{"formula": "NaVWO6", "sg": "P3", "xc": "DFT-PBEsol", "theoretical density [g/cc]": 5.18}
{"formula": "Ba(OH)₂·H₂O", "sg": "Cmc2₁", "xc": "r2SCAN+rVV10", "calculated lowest direct bandgap [eV]": 5.24}
{"formula": "SmMnO3", "sg": "R-3", "xc": "r2SCAN+U", "remark": "4f moments left out", "maximum local magnetic moment [μB]": 3.76, "magnetisation μ0M [T]": 0.81, "energetic preference for ferromagnetism over the lowest-lying alternative ordering [meV per magnetic atom]": 99}
{"formula": "SnCl₂ (tin(II) chloride)", "sg": "P2₁/c", "xc": "r2SCAN+rVV10", "V/N [A^3/atom]": 29.9, "expt.": "SnCl2 (Pnma): volume = 26.49 Å³/atom (diffraction)"}